{"compound": "Ba2ZnBi2", "space_group": "Pmmn", "system": "no spin", "method": "r²SCAN", "volume [Å³ per atom]": 38, "lab value": "Ba2ZnBi2 (Ibam): volume = 36.96 Å³/atom (200 K, diffraction)"}
{"compound": "ScRuSn2", "space_group": "Pnma, No. 62", "method": "r²SCAN", "volume [Å³ per atom]": 20}
{"compound": "Ca5LaCo6N6", "space_group": "C222, No. 21", "method": "r²SCAN", "volumetric mass density [g cm⁻³]": 4.71, "energy above the lowest-energy combination of other phases [meV/atom]": 32, "atomisation energy per atom [eV per atom]": 4.70, "DOS(E_F) [per eV per atom]": 0.34}
{"compound": "strontium iodide", "space_group": "Fm-3m, No. 225", "method": "r²SCAN", "relative energy E_rel of the rutile-type polymorph [meV/atom]": -34}
{"compound": "W2MoO7", "space_group": "P21/c", "method": "r2SCAN+U+rVV10", "volume [Å³ per atom]": 12}
{"compound": "ruthenium disulfide", "space_group": "Pnnm, No. 58", "method": "r²SCAN", "volumetric mass density [g cm⁻³]": 5.95, "atomisation energy per atom [eV per atom]": 4.74, "lab value": "RuS2 (Pa-3): cohesive energy = 4.87 eV per atom (heats of formation); RuS2 (laurite, Pa-3): density = 6.43 g/cm³"}
{"compound": "ScBN2", "space_group": "I-42d, No. 122", "method": "r²SCAN", "net magnetization [μB per atom]": 0.0}
{"compound": "ordered Mg0.25Zn0.75S", "space_group": "R-3, No. 148", "method": "r²SCAN", "net magnetization [μB per atom]": 0.0}
{"compound": "TiMo4Mn3", "space_group": "R-3m, No. 166", "system": "(10-11) surface plane", "method": "r²SCAN", "surface energy σ [J/m^2]": 2.3}
{"compound": "NiAuB", "space_group": "P-3m1, No. 164", "method": "r²SCAN", "volume [Å³ per atom]": 12}
{"compound": "CoPtGa2O6", "space_group": "Pna21, No. 33", "method": "r2SCAN+U", "volume [Å³ per atom]": 11}
{"compound": "SnN2O6", "space_group": "P21, No. 4", "method": "r2SCAN+rVV10", "volume [Å³ per atom]": 12}
{"compound": "Zn2Co3IrS8", "space_group": "P4332, No. 212", "method": "r²SCAN", "volume [Å³ per atom]": 16}
{"compound": "Fe2Rh2H", "space_group": "Cmce, No. 64", "system": "(110) surface plane", "method": "r²SCAN", "work function Φ [eV]": 4.5}
{"compound": "Ca4MgO5", "space_group": "Pmn21, No. 31", "system": "spin polarization neglected", "method": "r2SCAN+U", "volumetric mass density [g cm⁻³]": 3.35}
{"compound": "Co2PtCu2", "space_group": "Cmmm, No. 65", "method": "r²SCAN", "remark": "the magnetic order is undecided", "max. atomic moment [μB]": 2.04, "saturation magnetization [T]": 0.00, "modulus of the electron spin polarization P(E_F) [%]": 0.00, "energy change from FM to the most stable non-FM ordering [meV per magnetic atom]": -3}